formula	space group	functional	remark	highest optical phonon frequency at Γ [cm^-1]	measured
PdPbF6	R-3	HSE12s+SOC	doubtful: it relaxed to a cell whose proportions differ from the given one's by over 8%; without LO-TO splitting	593	-
ZrAl2Mn3	P4/mmm	PET-OMat-S (machine-learned potential)	doubtful: it relaxed to a cell whose proportions differ from the given one's by over 8%; without LO-TO splitting	300	-
titania(B)	-	DFT-PBEsol	without LO-TO splitting	836	TiO2 (C2/m): highest zone-centre phonon = 857 cm⁻¹ (nanostructure, Raman spectroscopy)
KCu$_{2}$VO$_{4}$	I-42m, no. 121	SevenNet-l3i5 (machine-learned potential)	without LO-TO splitting	715	-